Computed values

Formula	Space group	measured	Theory	Result
C4H6O4	P21/c	-	r²SCAN+rVV10	distance to the convex hull 96 meV/atom; atomization energy per atom 4.76 eV atom⁻¹; crystallographic density Dx 1.74 g cm⁻³
copper(I) nitrate (CuNO3)	R-3c	-	r2SCAN	bulk modulus B0 78 GPa
CeTl2O2F2	I4/mmm	-	r2SCAN	r2SCAN band gap before spin-orbit correction 2.28 eV
AlWCo2	P4/mmm	-	r2SCAN	maximum spin moment within an atomic sphere 1.17 μ_B
Bi2Au2Ba	I4/mmm	-	r²SCAN+rVV10	Bi quadrupolar coupling constant CQ (absolute value) 484 MHz; highest ν_NQR(Bi) 80.7 MHz
ZrFe2Ge	Fm-3m	-	r2SCAN	volume-normalised absorption cross-section of a small spherical particle in water over 400–700 nm 11 μm²/μm³; volume-normalised absorption cross-section of a small spherical particle in water over 700–1350 nm 5.1 μm²/μm³
C28H22Cl4N2Pt	P-1	-	r²SCAN+rVV10	electron effective mass along [10−1] 14 m₀
Na2LiTlF6	P21/c	-	r2SCAN	calculated E_gap 4.19 eV
ordered SrCu2Ga1.5Al0.5	P-4m2	-	r2SCAN	electron occupation of the 3d subshell per copper atom 9.7; mean energy of the filled copper 3d states measured from the Fermi level -3.23 eV; electron occupation of the 4s subshell per gallium atom 1.5; mean energy of the filled gallium 4s states measured from the Fermi level -6.21 eV; electron occupation of the 4p subshell per gallium atom 2.7; mean energy of the filled gallium 4p states measured from the Fermi level -2.32 eV
WY6Te2	P-62m	-	r²SCAN+rVV10	density of states at the Fermi energy 0.80 per eV per atom
V2PaTl3S6	C2/m	-	r2SCAN	density of states effective mass for electrons 0.83 m₀; effective DOS Nc (T = 300 K) 1.9e+19 cm^-3; E(next same-spin CB) − E(lowest CB) 0.58 eV; hole mass 6.3 m₀; density-of-states mass md* for holes 8.0 m₀; effective density of states for holes at T = 300 K 5.7e+20 cm^-3
HgCu2GeTe2Se2	C2	-	r²SCAN+rVV10	CIELAB lightness L* 63; CIELAB a* 0.00; b* value -1; CIELAB chroma C* 1
beryllium oxide (BeO)	Pm-3n	BeO (adamantine): band gap 10.5 eV (300 K); BeO (wurtzite, P63mc): band gap 10.6 eV	HSE06	calculated minimum vertical gap between the valence and conduction bands 7.08 eV; calculated electronic band gap Eg with SOC included 7.07 eV
Sc2AgAl	Fm-3m	-	r2SCAN	bare Drude plasma energy 3.42 eV; first (lowest) plasmon energy 12.62 eV; −Re(ε)/Im(ε) at a wavelength of 633 nm 0.01; opaque-surface solar absorptance α_sol 49 %; T_lum (film thickness 10 nm) 32 %; interband ε2 averaged over 800–2500 nm 20
AcLiNI	R3m	-	r²SCAN+rVV10	EFG Vzz (Li) -0.37 ×10²¹ V/m²; EFG asymmetry (Li) 0.00; Li quadrupolar coupling constant CQ (absolute value) 0.355 MHz; highest ν_NQR(Li) 0.177 MHz; EFG Vzz (Ac) 39.0 ×10²¹ V/m²; EFG asymmetry (Ac) 0.00
Sr10Si10O	Immm	-	r2SCAN	avg. Bader vol. (Sr) 20.7 Å³; avg. Bader vol. (Si) 33.3 Å³; avg. Bader vol. (O) 16.2 Å³
TcTl2Cl2F4	C2/m	-	r2SCAN	distance to the convex hull 31 meV/atom; atomization energy per atom 3.76 eV atom⁻¹; crystallographic density Dx 5.85 g cm⁻³; formation energy with SOC -1.878 eV atom⁻¹
CuSb6O16S2	P-1	-	r²SCAN+rVV10	total magnetic moment per atom 0.00 Bohr magnetons per atom
SnGa2Mn2	C2/m	-	r2SCAN	calculated electronic band gap Eg with SOC included 0.00 eV
BiLaSr	P4/nmm	-	r²SCAN+rVV10	calculated electronic band gap Eg with SOC included 0.00 eV
C28H24N4O14S6	P-1	-	r²SCAN+rVV10	average net Bader charge per C atom 0.08 e; average net Bader charge per H atom 0.20 e; average net Bader charge per O atom -0.82 e; average net Bader charge per N atom 0.35 e; average net Bader charge per S atom 0.54 e
In5CrSr	P4/mmm	-	r2SCAN	strontium 4d density of states at the Fermi energy per eV per strontium atom 0.37; chromium 3d density of states at the Fermi energy per eV per chromium atom 0.43; indium 5s density of states at the Fermi energy per eV per indium atom 0.069; indium 5p density of states at the Fermi energy per eV per indium atom 0.29
Be5Pd6Li	Immm	-	r2SCAN	electron occupation of the 4d subshell per palladium atom 9.2; mean energy of the filled palladium 4d states measured from the Fermi level -4.06 eV
C10H22CoN4O16P4	P-1	-	r²SCAN+U+rVV10	nearest-neighbour H–O distance 0.97 Å; nearest-neighbour N–H distance 1.04 Å; nearest-neighbour H–C distance 1.07 Å; nearest-neighbour N–C distance 1.33 Å; nearest-neighbour C–O distance 1.43 Å; nearest-neighbour P–O distance 1.50 Å